Formula, Space group, Case, lab value, Theory, Remark, Result
CuAl5, P2/m, -, -, EAM (force field), -, Voigt–Reuss–Hill shear modulus 35.74 GPa; Hill Young's modulus E_H 95.09 GPa; VRH Poisson's ratio 0.330; longitudinal acoustic velocity (polycrystalline average) 6.381 km/s; transverse sound velocity v_t of the polycrystalline aggregate 3.212 km/s; Debye characteristic temperature from elastic data 426.9 K
Na4BrF3, Pm-3m, -, -, GGA-PBEsol, -, bulk modulus B 33 GPa
CaNi2Si2, I4/mmm, -, -, PET-OMAD-S (machine-learned potential), -, elastic stiffness constant C44 69.07 GPa; VRH Poisson's ratio 0.294; longitudinal acoustic velocity (polycrystalline average) 6.092 km/s; transverse sound velocity v_t of the polycrystalline aggregate 3.291 km/s; Debye characteristic temperature from elastic data 444.5 K
Mg3NF3, Pm-3m, -1.2% (111) biaxial strain, -, GGA-PBE, -, minimum optical phonon frequency ω_min at the Γ point (imaginary modes negative) 177.2 cm⁻¹
W3Ag, Cmmm, -, -, GGA-PBE, -, formation enthalpy 0.33 eV/atom
ordered Mg0.5Zn0.5O, R3m, -, -, GGA-PBEsol, -, formation enthalpy -2.09 eV/atom
rhombohedral Sb, R-3m, +2% (10-10) biaxial strain, unstrained Sb (R-3m): volume 30.14 Å³/atom (diffraction), PET-OMAD-S (machine-learned potential), -, average volume per atom 30.5 Å³/atom
WMo2Pt, P4/mmm, -, -, PET-OMat-S (machine-learned potential), -, minimum optical phonon frequency ω_min at the Γ point (imaginary modes negative) 111.8 cm⁻¹
ordered Ge0.75Si0.25, P-4m2, -, -, r²SCAN, -, formation enthalpy 0.01 eV/atom
ordered Mg0.25Zn0.75Se, I-42m, -, -, PBE+D3(BJ), doubtful: it includes the strain energy of another functional's geometry, formation enthalpy -0.79 eV/atom
Ir, -, under an applied pressure of 5 GPa, "Ir (Fm-3m) at ambient pressure: electron–phonon coupling constant 0.34 (by McMillan's formula, from Tc and Debye temperature with mu* = 0.13)", r²SCAN, -, EPC constant λ 0.412; electronic mean free path ℓ at 300 K 9.067 nm
B2PN, Cm, -, -, PET-OMAD-S (machine-learned potential), -, Voigt–Reuss–Hill shear modulus 178.4 GPa; Hill Young's modulus E_H 422.4 GPa; maximum zone-centre phonon frequency ω_max of the modelled cell 971.0 cm⁻¹; formation energy referenced to the P63mc phases of BN and BP 514.7 meV per atom; VRH Poisson's ratio 0.183; Vickers hardness (empirical model) 26.95 GPa
B1 ScS, -, +0.75% [110] uniaxial strain, unstrained ScS (Fm-3m): volume 17.23 Å³/atom (diffraction), GGA-PBEsol, -, average volume per atom 17.1 Å³/atom
LuVSe4, I41/amd, -, -, r²SCAN, -, formation enthalpy -1.11 eV/atom
Sr2NBr, R-3m, -, "a = 3.932, c = 21.838 Å (diffraction)", GGA-PBEsol, -, cell parameter a 3.892 Å; cell parameter along the c axis 21.83 Å; ρ_calc 4.681 g cm⁻³; mean nearest-neighbour distance 2.764 Å
Cs2RbI3, P-3m1, -, -, GGA-PBEsol, -, formation enthalpy -1.67 eV/atom
BaCu2S2, I4/mmm, -3% biaxial strain in the (001) plane, "unstrained BaCu2S2 (α, Pnma): band gap 2.3 eV", r²SCAN+D4, -, theoretical minimum direct energy gap 0.554 eV
Al2PAs, P-4m2, +2% biaxial strain in the (001) plane, -, GGA-PBEsol, -, longitudinal acoustic velocity (polycrystalline average) 6.554 km/s; transverse sound velocity v_t of the polycrystalline aggregate 3.744 km/s; Debye characteristic temperature from elastic data 441.9 K
Na, Im-3m, started as bcc, "shear modulus 1.7 GPa (295 K, acoustic), Young's modulus 6.8 GPa (bcc, 298 K), C11 7 GPa (bcc, single crystal, 298 K), C12 6.2 GPa (300 K), C44 4.19 GPa (cubic, single crystal, 299 K), Poisson's ratio 0.32 (bcc, polycrystal, derived from measured elastic moduli)", PET-OMAD-S (machine-learned potential), -, Voigt–Reuss–Hill shear modulus 2.15 GPa; Hill Young's modulus E_H 5.93 GPa; elastic stiffness constant C11 8.31 GPa; elastic stiffness constant C12 7.85 GPa; elastic stiffness constant C44 6.13 GPa; VRH Poisson's ratio 0.377
AlSb, F-43m, -, smallest direct gap 2.22 eV, DFT-LDA, -, theoretical minimum direct energy gap 1.355 eV
cubic BaRuO3, -, -, saturation moment per atom 0.16 μB (3C cubic perovskite), GGA-PBE, doubtful, magnetic moment 0.40 Bohr magnetons per atom
AuGa2, Fm-3m, -, "resistivity 13 μΩ cm (295 K, quoted from Jan et al.)", GGA-PBEsol, -, room-temperature resistivity 9.6 μΩ-cm
zinc-blende BAs, -, -3% (001) biaxial strain, "unstrained BAs (cubic, F-43m): band gap 1.81 eV", PBE0@PBE, -, theoretical bandgap energy 2.05 eV
Ba4Cl5F3, P-43m, -, -, DFT-LDA, -, average volume per atom 26.6 Å³/atom
VSe, P63/mmc, in the VP lattice, -, GGA-PBE, -, average DOS within approximately ±0.2 eV of the Fermi level 0.706 states/eV per atom; mean carrier speed at the Fermi energy 3.764 10⁵ m/s
SrAs2O6, P-31m, -, -, GGA-PBEsol, -, bulk modulus B 120 GPa
Si, -, under an applied pressure of 6 GPa, "Si (diamond, Fd-3m) at ambient pressure: smallest direct gap 3.4 eV (approximate)", GW (G0W0@PBE), -, theoretical minimum direct energy gap 3.219 eV
hcp Ag, P63/mmc, +1% uniaxial strain along [1-100], unstrained Ag (P63/mmc): volume 17.81 Å³/atom (diffraction), revPBE, -, average volume per atom 18.3 Å³/atom
WVN2, P-6m2, -, -, r²SCAN, -, room-temperature resistivity 16.6 μΩ-cm
Ti2HfCN2, P3m1, -, -, PET-OMat-S (machine-learned potential), -, Voigt–Reuss–Hill shear modulus 162.9 GPa; Hill Young's modulus E_H 402.3 GPa; elastic stiffness constant C11 465.2 GPa; elastic stiffness constant C12 142.5 GPa; elastic stiffness constant C13 151.2 GPa; elastic stiffness constant C33 452.1 GPa
LuAsO3, R-3c, -, -, r²SCAN, -, formation enthalpy -2.15 eV/atom
In2AlN2Sb, I-4m2, -, -, revTPSS, -, average DOS within approximately ±0.2 eV of the Fermi level 0.310 states/eV per atom